Calculations on ilmenite NaSbO3 (R-3) with DFT-PBEsol yield an average ε_∞ of 3.307, a n_avg (long-wavelength limit, mean over directions) of 1.819 and a refractive index difference n_e − n_o of -0.226. Experimentally, NaSbO3 (R-3) has a refractive index of 1.75 (powder, commercial grade, about 95% pure) and a size of the birefringence of 0.21 (at 589 nm, optically negative, rotary compensator).